Calculated properties

At the PBEsol level, tetragonal WSi<sub>2</sub> (I4/mmm) (uniaxial [001] strain of +2%) shows a mean strain normal to the load axis of -0.345 %.

According to HSE06, Pb<sub>3</sub>ZrTi<sub>2</sub>O<sub>9</sub> (P4mm) has a calculated VBM–CBM gap of 2.86 eV.

According to r2SCAN+rVV10, BaSrHf2O6 (#123) has an average volume per atom of 14.0 Å^3/atom.

At the PBEsol level, a sheet of ZrTiS2Se2 (+2% uniaxial strain along a shortest lattice vector) shows an energy relative to the unstrained structure of 2.238 meV per atom and an in-plane uniaxial stress (+ tensile, − compressive) of 1.218 N/m.

According to PBEsol, ScCu<sub>2</sub>PS<sub>2</sub> (I4/mmm) (cell parameters taken from YCu<sub>2</sub>PS<sub>2</sub>) has a DOS within ~0.2 eV of E<sub>F</sub> of 0.831 states/eV per atom.

At the PBE level, Ni<sub>3</sub>BGe (I4/mcm) shows a ΔE<sub>f</sub> of -0.13 eV/atom.

At the PET-OMAD-S (machine-learned potential) level, LiPd (P-6m2) ((10-10) in-plane biaxial strain of +3%, no out-of-plane cell relaxation) shows an energy relative to the unstrained structure of 14.10 meV per atom and a mean in-plane stress σ<sub>∥</sub> (positive = tensile) of 5.188 GPa.

According to PBE+D3(BJ), TiF<sub>2</sub>Br<sub>2</sub> (Cmmm) has an average volume per atom of 24.5 Å^3/atom.

At the PBEsol level, Ca<sub>2</sub>TiSnO<sub>6</sub> (Fm-3m) (cell parameters taken from Sr<sub>2</sub>TiSnO<sub>6</sub>) shows a calculated smallest direct gap of 3.156 eV.

At the PET-MAD-S 1.6 (machine-learned potential) level, Ti<sub>8</sub>C<sub>5</sub> (R-3m) (+3% (0001) biaxial strain) shows an energy relative to the unstrained structure of 26.32 meV per atom and a mean in-plane stress σ<sub>∥</sub> (positive = tensile) of 11.15 GPa.

Experiment gives SiC (P63mc) a shear modulus of 195 GPa (α (mainly 6H), ceramic, hot-pressed, Al-based sintering aid, ultrasonic wave speeds), a Young's modulus of 470 GPa (6H, single crystal, 298 K, indentation on basal plane; platelets with minor 4H, indentation elastic recovery), a C11 of 500 GPa (6H, 300 K, ultrasonic resonance), a C12 of 95 GPa (6H, single crystal) and a C13 of 52 GPa (6-layer polytype, single crystal, 300 K). At the GFN1-xTB (tight binding) level, moissanite-6H (SiC) shows a G<sub>Hill</sub> of 135.7 GPa, a polycrystalline Young's modulus (Hill) of 333.2 GPa, an elastic stiffness c11 of 399.1 GPa, an elastic stiffness c12 of 125.5 GPa and an elastic stiffness c13 of 84.57 GPa.

At the CHGNet 0.3.0 (machine-learned potential) level, Ca<sub>3</sub>VO<sub>4</sub> (Pm-3m) shows a G<sub>Hill</sub> of 64.46 GPa, a polycrystalline Young's modulus (Hill) of 164.2 GPa, a frequency of the highest optical mode at Γ in the computed cell of 477.5 cm⁻¹, a Voigt-Reuss-Hill Poisson ratio ν<sub>VRH</sub> of 0.274, a longitudinal sound velocity v<sub>l</sub> (polycrystalline) of 7.527 km/s and a speed of sound (shear waves, polycrystal) of 4.202 km/s.

In the lab, Si0.5Ge0.5 (diamond-type random alloy, Fd-3m) shows a highest zone-centre phonon of 490 cm⁻¹ (film, 300 K, Raman scattering). At the Tersoff (force field) level, SiGe (P21/m) (+2% biaxial strain in the (001) plane) (remark: without LO-TO splitting) shows a maximum zone-center phonon frequency (no LO-TO splitting) of 500 cm⁻¹.

According to revTPSS, TaNbN<sub>2</sub> (P-6m2) (pressure: 6 GPa) has a DOS within ~0.2 eV of E<sub>F</sub> of 0.067 states/eV per atom.

As measured, Nb (Im-3m) has a C11 of 246 GPa (single crystal, 298 K, adiabatic), a C12 of 135 GPa (single crystal, 300 K) and a C44 of 28.7 GPa (single crystal, 300 K). According to MACE-MPA-0 (machine-learned potential), Nb has an elastic stiffness c11 of 233.4 GPa, an elastic stiffness c12 of 120.2 GPa and an elastic stiffness c44 of -16.72 GPa.

At the PBE+D3(BJ) level, MoSeTe (R3m) (strained +3% in shear between [1-100] and [0001]) shows a wavenumber of the lowest-lying optical phonon at the Brillouin zone centre (negative if imaginary) of 137.7 cm⁻¹, an orientationally averaged electronic relative permittivity ε<sub>r</sub>,∞ of 16.83 and a polarization-averaged long-wavelength refractive index of 4.102.

At the PBE level, Al4P3As (R3m) (+4.5% shear strain between [0001] and [11-20]) shows a calculated smallest direct gap of 2.002 eV.

At the PBE+U level, BaBiNiO<sub>4</sub> (Pnma) shows a max. atomic spin moment m<sub>s</sub> of 2.010 μ_B.

At the r2SCAN level, Ba<sub>6</sub>Y<sub>2</sub>Fe<sub>4</sub>O<sub>15</sub> (C2) shows a total magnetic moment per atom of 0.00 μ_B/atom.

According to r2SCAN, WMoO<sub>5</sub> (I4mm) has a ΔE<sub>f</sub> of -1.99 eV/atom.

In the lab, unstrained MgTe (β, wurtzite, P63mc) shows a band gap of 3.49 eV (direct). According to HSEsol, wurtzite MgTe (P6<sub>3</sub>mc) (-2.4% (0001) biaxial strain) has a calculated smallest direct gap of 3.144 eV.

In the lab, Mg0.25Zn0.75O (alloy, wurtzite, P63mc) shows a band gap of 3.8 eV (film, 300 K, optical absorption). At the PBEsol level, MgZn<sub>3</sub>O<sub>4</sub> (P3m1) (+1.2% (11-20) biaxial strain) shows a calculated VBM–CBM gap of 1.06 eV.

At the r2SCAN level, Sr<sub>4</sub>Nb<sub>2</sub>O<sub>9</sub> (P-3m1) shows a CBM effective mass of 0.83 m_0.

According to RPBE, beta-BeO has a CBM effective mass of 0.59 m_0.